Computed values

Crystal & Space group & System & Method & Cell volume per atom [Å^3/atom] & experiment \\
\hline
ordered Sn$_{0.125}$Si$_{0.875}$ & P3m1 & +3.6% uniaxial strain along [0001] & PBEsol & 22 & - \\
cadmium(II) telluride & P6$_{3}$/mmc & - & PBE & 35 & CdTe (F-43m): volume 34.01 Å³/atom (diffraction) \\